Computed values

Crystal, Symmetry, Theory, Result, lab value
C14 YOs2, P63/mmc, "BEEF-vdW, with its ensemble's spread", E_f -0.30 eV/atom, "formation enthalpy = -74.4 kJ/mol (powder, direct synthesis calorimetry at 1473 K)"
sphene (CaTiSiO5), C2/c, r2SCANh, unit-cell parameter a 6.562 Å; b-axis lattice constant 8.677 Å; c 7.021 Å; beta 113.82 degrees, -
wakefieldite (CeVO4), -, revPBE, calculated band-gap energy 0.00 eV, "band gap = 1.8 eV (powder, diffuse reflectance)"
Cu6Sn5, C2/c, r2SCANh, K_0 95 GPa, bulk modulus = 84.4 GPa (ultrasonic pulse-echo)
Ni2In-type MnPtGa, -, BEEF-vdW, V/N 15.6 Å³ per atom, volume = 15.08 Å³/atom (diffraction)
A15 Nb3Ge, -, optB88-vdW, E_f -0.25 eV/atom, -
phenakite-type Li2BeF4, -, MS2, calculated band-gap energy 8.19 eV, -
α-FeP4, P21/c, HSE06+D3, calculated min. direct gap 2.17 eV, "band gap = 0.32 eV (monoclinic, 300 K, thermal gap, twice the resistivity activation energy, resistivity vs temperature)"
rocksalt LaTe, -, r2SCAN+D4, isotropic shear modulus 23.7 GPa; polycrystalline elastic modulus E 62.9 GPa; ν_iso 0.324; elastic constant C11 151 GPa; elastic constant C12 14.1 GPa; elastic constant C13 14.1 GPa, -
olivine LiFePO4, -, MS2, unit-cell parameter a 10.296 Å; b-axis lattice constant 5.986 Å; c 4.670 Å, "a = 10.324, b = 6.006, c = 4.69 Å (293 K, diffraction, on the paper's own axes)"
Cs2Hg3S4, Ibam, r2SCAN0, E_f -0.79 eV/atom, -
zinc-blende CdTe, F-43m, optB88-vdW, V/N 35.7 Å³ per atom, volume = 34.01 Å³/atom (diffraction)